Calculated properties

Task: estimate the r2SCAN meta-GGA result for the ThRu2P2(001) surface in I4/mmm (remark: on the Th side of (001), nearest to Th).
Answer: r2SCAN dissociative adsorption energy of CH4 (adjacent fragments) -1.10 eV

Task: estimate the r²SCAN+rVV10 result for the (100) surface of LaPt4In in F-43m (remark: perhaps lowered by a distortion).
Answer: E_surf 1.52 J/m²

Q: What does r2SCAN meta-GGA give for SrZnSnS4 in I-4?
A: The ΔEf is -1.17 eV per atom.

Task: estimate the r²SCAN+rVV10 result for Ag3TaTe4 in P-43m.
Answer: theoretical bandgap 1.43 eV

Q: What does r2SCAN meta-GGA give for Lu2CoGa8 in P4/mmm?
A: The ΔEf is -0.46 eV per atom.

Q: What does r2SCAN meta-GGA give for tetragonal BaO2?
A: The atomic volume is 16.6 Å3/atom.
Experimentally, BaO2 (I4/mmm) has a volume of 16.52 Å³/atom (diffraction).

Q: What does r2SCAN meta-GGA give for NaTaO3 in R-3?
A: The energy gain on self-trapping of an excess electron is 0.86 eV, the energy of the self-trapped electron level below the conduction band edge is 2.20 eV and the depth of the self-trapped electron level on Ta is 2.20 eV.

Task: estimate the r²SCAN+rVV10 result for the calcite-type InBO3(10-14) surface (against: CdTe).
Answer: IP from the functional used for the slab 7.67 eV and electron affinity (EA) from the exchange-correlation functional used for the slab 4.16 eV

Task: estimate the r²SCAN+rVV10 result for TlAl4As3S2 in I4_1md.
Answer: atomic volume 23.6 Å3/atom

Q: What does VASP (PBEsol with hybrid band edges) give for SnS, doped with 10^19.5 cm⁻³ K, grown at 650 °C with anion share 1 (remark: in holes, at the solubility limit)?
A: The log10 of the doping limit in cm⁻³ is 20.00.

Task: estimate the r2SCAN meta-GGA result for CuAlTe2 in P-4m2.
Answer: D_calc 5.24 g/cm^3, formation energy ΔEcp relative to the most competing phases 8 meV per atom and cohesive energy 3.42 eV per atom
Experimentally, CuAlTe2 (chalcopyrite, I-42d) has a density of 5.5 g/cm³.

Task: estimate the RPBE result for the YNi4Cu(0001) surface in P6/mmm.
Answer: ΔE_N (RPBE) -0.45 eV